* triclinic PdMg9Si10P20 (space group P1, no. 1): r2SCAN meta-GGA magnetic moment 0.0 μB/atom
* SrGa2O4 (space group Pnma): r2SCAN meta-GGA volume 11 A^3/atom [experimental value: SrGa2O4 (P21/c): volume = 14.42 Å³/atom (diffraction)]
* tetragonal Sm3Si6N11 (space group P4bm, no. 100): HSE06 hybrid DFT (remark: 4f levels left out) calculated Eg (direct) 4.20 eV
* RbPt2In3 (space group P4/nmm): r2SCAN+rVV10 surface energy for the energetically favored orientation and termination 0.21 J/m2, work function Φ for the most stable facet and termination 1.77 eV